Crystal, Space group, System, measured, Method, Remark, Result
C₁₀H₅F₅Fe, #11, -, "a = 6.632, b = 10.479, c = 7.011 Å (single crystal, 100 K, single-crystal X-ray diffraction, on the paper's own axes)", HSE06+D3, -, lattice parameter a 6.726 Å; unit-cell edge length b 10.52 Å; ρ 1.997 g/cm^3; mean nearest-neighbour distance 1.244 Å; lattice parameter β (conventional cell) 111.6 deg; shortest bond length from H to its first coordination sphere 1.077 Å
C₄Cl₄S₃, #2, at 2 GPa, -, HSE06+D3, -, calculated energy band gap 2.96 eV
MgCeNi₂P₂, #164, -, -, HSE06, -, DOS within ~0.2 eV of E_F 0.108 states/eV per atom
TaTiCo₂, #11, -, -, r²SCAN, -, heat of formation -0.20 eV atom⁻¹
MoIr, Pnma, -2% uniaxial strain along [001], unstrained MoIr (Pmma): volume 14.64 Å³/atom (diffraction), PET-OMAD-S (machine-learned potential), -, mean atomic volume 14.4 Å3/atom
K₂CaPbBr₆, #225, -, -, MGGAC, -, E_onset (α = 10 μm⁻¹) 4.865 eV; reflectivity at 589 nm 7.496 %; refractive index at 589 nm 1.754; optical extinction coefficient at a wavelength of 589 nm 0.000; refractive index at 193 nm 2.196; optical extinction coefficient at a wavelength of 193 nm 0.486
Ga₅As₄Sb, #166, -, -, PET-OMAD-S (machine-learned potential), -, second-order elastic constant C44 35.17 GPa; Hill-averaged Poisson ratio 0.350; polycrystalline P-wave velocity 3.942 km s⁻¹; polycrystalline shear wave velocity 1.895 km s⁻¹; Θ_D (elastic) 235.3 K
BaScAlO₄, #74, -, -, PBEsol, -, calculated energy band gap 2.37 eV
SiGe₄, #166, "(112̄0) biaxial strain, ε = +2%", "unstrained Ge0.8Si0.2 (diamond, random alloy, Fd-3m): band gap 0.85 eV (300 K)", MS-PBEl, -, calculated energy band gap 0.15 eV
WRu₈, #139, -, -, WC, -, DOS within ~0.2 eV of E_F 1.085 states/eV per atom
quaternary Heusler MnFeCoGa, -, "+1.5% (001) biaxial strain, out-of-plane dimension fixed", -, r²SCAN, doubtful, average in-plane stress (tensile positive) -1.573 GPa
LaAu₂Zn₂, #139, -, -, MACE-MPA-0 (machine-learned potential), -, second-order elastic constant C44 25.07 GPa; Hill-averaged Poisson ratio 0.412; polycrystalline P-wave velocity 3.039 km s⁻¹; polycrystalline shear wave velocity 1.176 km s⁻¹; Θ_D (elastic) 143.4 K
Co₅CuAg₆, #65, -, -, SevenNet-0 (machine-learned potential), without LO-TO splitting, ω_max(Γ) 192 cm⁻¹
C4H12F2CuN20, P4nc, -, -, PBEsol+D3(BJ), -, magnetic moment 0.03 Bohr magnetons per atom
Pb₂CdS₂Se, #44, strained +1.5% in shear between [001] and [100], -, MACE-MPA-0 (machine-learned potential), -, strain energy E_s 0.344 meV atom⁻¹; shearing stress (τ) 0.290 GPa
MgFeRh₄Al₂, #123, -, -, HSE06, without LO-TO splitting, ω_max(Γ) 392 cm⁻¹
CsGeO₆Cl, #149, +0.8% uniaxial strain parallel to [112̄0], -, mBEEF, doubtful, hole conductivity effective mass (directional harmonic mean) 6.426 m_0
BaCoSn₃, #107, strained +3.6% in shear between [110] and [001], -, OFR2, -, DOS within ~0.2 eV of E_F 0.532 states/eV per atom
Rh5AgP, P4/mmm, -, -, revTPSS, -, DOS within ~0.2 eV of E_F 1.016 states/eV per atom
MnP-type RhGe, -, strained +0.75% in shear between [010] and [001], -, r²SCAN, -, mean nearest-neighbour distance 2.475 Å; shortest bond length from Rh to its first coordination sphere 2.475 Å; maximum distance from Rh to its first-shell neighbors 2.556 Å
HfSi₅CGe₅, #156, -, -, rev-vdW-DF2, -, calculated energy band gap 0.00 eV
NbMoIr2Co4, Cmmm, -, -, BEEF-vdW, -, magnetic moment 0.15 Bohr magnetons per atom
Fe₆InGe, #123, -, -, GAM, -, mean atomic volume 13.5 Å3/atom
Au₂CdGeS₄, #31, "(100) biaxial strain, ε = -0.8%", -, PET-OMat-S (machine-learned potential), -, mean atomic volume 24.8 Å3/atom